DFT results

When Ir2MoZrSi2 in Pmc21 (P = 2 GPa) is calculated with r2SCAN, the distance from Zr to its farthest first-shell neighbor is 3.409 Å and the relative volume variation is -0.806 %.
When TaPdGe in P4/nmm is calculated with PBEsol, the density of states within about 0.2 eV of the Fermi energy is 0.636 states/eV per atom.
We ran PBEsol on Mo2TaTi in Imm2 (+2% biaxial strain parallel to (100)) and found that its density of states within about 0.2 eV of the Fermi energy is 0.823 states/eV per atom, its average vF is 4.453 10⁵ m/s, its strain energy Es is 13.23 meV atom⁻¹ and its direction-averaged in-plane stress σip (positive for tension) is 6.935 GPa.
We ran PBE+D3 on SnSiO4 in F-43m (P = 2 GPa) (remark: doubtful) and found that its mh* (harmonic average over directions) is 2.123 m₀.
We ran GFN1-xTB (tight binding) on a two-dimensional crystal of Ti4SeS7 (uniaxial ε = +0.75% along the shortest lattice translation) (remark: doubtful: the cells may differ in a second way, such as a distortion that only some of them made, so their differences needn't come from the stated change) and found that its strain energy Es is 0.152 meV atom⁻¹ and its in-plane uniaxial stress (+ tensile, − compressive) is 0.300 N/m.
We ran WC on CuZr in Cm and found that its density of states within about 0.2 eV of the Fermi energy is 0.996 states/eV per atom.
When Mg6CdZnS8 in Cmmm is calculated with revPBE+D3, the V/N is 18.1 A^3/atom.
When MnRuAs in P-62m (-2% biaxial strain in the (0001) plane) is calculated with PBE, the magnetic moment is 1.29 Bohr magnetons per atom. As measured, unstrained MnRuAs (P-62m) has a saturation moment per atom of 1.32 μB (powder, saturation magnetization).
We ran HSE06@PBE on α-BiI in C2/m (started as C2/m (form 2)) and found that its computed smallest direct gap is 0.925 eV. When it is measured, the band gap is 0.17 eV (roughly, a direct gap, at 80 K, by angle-resolved photoemission, on a single crystal).
We ran PBEsol on Be2CaAs2 in P-3m1 (-1% [0001] uniaxial strain) (remark: without LO-TO splitting) and found that its maximum zone-center phonon frequency (no LO-TO splitting) is 475 cm^-1.
When ZnSnO2 in P4mm (P = 1.5 GPa) is calculated with r2SCAN+D3(BJ), the lattice constant a is 3.853 Å, the unit cell dimension c is 12.91 Å, the D_calc is 5.616 g/cc, the mean nearest-neighbor separation is 2.088 Å, the smallest first-neighbour distance of tin is 2.201 Å and the distance from Sn to its farthest first-shell neighbor is 2.240 Å.
We ran WC on elpasolite BiNaCs2F6 in Fm-3m and found that its effective mass of electrons is 2.88 m₀.
We ran PBE+D3(BJ) on SnSSe in P63mc and found that its density of states within about 0.2 eV of the Fermi energy is 0.388 states/eV per atom.
We ran PBEsol on TiZrSi2 in Pmmm and found that its distance from Zr to its farthest first-shell neighbor is 2.910 Å.
We ran PBEsol on ScTaV2Re2 in Imm2 (at 4 GPa) and found that its lattice constant a is 5.051 Å, its length of lattice vector b is 5.127 Å, its unit cell dimension c is 7.166 Å, its D_calc is 12.53 g/cc, its mean nearest-neighbor separation is 2.674 Å and its smallest first-neighbour distance of rhenium is 2.538 Å.
When Ge3Si5 in Cmm2 (P = 2 GPa) is calculated with PBE, the lattice constant a is 7.817 Å, the length of lattice vector b is 7.827 Å, the unit cell dimension c is 5.531 Å, the D_calc is 3.516 g/cc, the mean nearest-neighbor separation is 2.380 Å and the smallest first-neighbour distance of germanium is 2.406 Å.
We ran PBE on nickeline (NiAs) (-0.8% biaxial strain parallel to (0001)) and found that its lattice constant a is 3.618 Å, its unit cell dimension c is 5.085 Å, its D_calc is 7.697 g/cc, its mean nearest-neighbor separation is 2.445 Å, its smallest first-neighbour distance of nickel is 2.445 Å and its distance from Ni to its farthest first-shell neighbor is 2.543 Å. Experiment gives unstrained NiAs (NiAs type, P63/mmc) a = 3.61, c = 5.03 Å. Experiment gives unstrained NiAs (niccolite, P63/mmc) a density of 7.776 g/cm³ (X-ray density).
We ran rev-vdW-DF2 on Mo3TaS8 in Imm2 (under biaxial strain of -2.25% in the (010) plane, other dimensions fixed) and found that its density of states within about 0.4 eV of the Fermi energy is 0.290 states/eV per atom, its strain energy Es is 16.77 meV atom⁻¹ and its direction-averaged in-plane stress σip (positive for tension) is -6.612 GPa.
When CoPt3Cu2 in P3m1 (-1.5% biaxial strain in the (11-20) plane) is calculated with PBEsol, the lattice constant a is 2.659 Å, the unit cell dimension c is 12.65 Å, the D_calc is 16.30 g/cc, the mean nearest-neighbor separation is 2.540 Å, the smallest first-neighbour distance of cobalt is 2.458 Å and the distance from Co to its farthest first-shell neighbor is 2.715 Å.
We ran PBE+D3(BJ) on Ca4PI5 in I4/mmm and found that its D_calc is 3.557 g/cc, its mean nearest-neighbor separation is 2.965 Å, its lattice constant a is 6.097 Å, its unit cell dimension c is 20.74 Å and its avg. NN distance at the P site (6 neighbors) is 2.942 Å.
When AlB2-type CaSi2 is calculated with SevenNet-l3i5 (machine-learned potential), the V/N is 20.8 A^3/atom. Experiment gives CaSi2 (P-3m1) a volume of 22.25 Å³/atom (diffraction).
We ran PBE+D3(BJ) on SnCdCa2F8 in P4mm and found that its formation enthalpy is -2.91 eV atom⁻¹.
When HgCd3Te4 in Cm (-1.5% biaxial strain parallel to (010)) is calculated with Stillinger-Weber (force field), the strain energy Es is 3.557 meV atom⁻¹ and the direction-averaged in-plane stress σip (positive for tension) is -1.114 GPa.
We ran LDA on AgYSTe in Pmm2 (-2% biaxial strain parallel to (001)) and found that its V/N is 23.3 A^3/atom.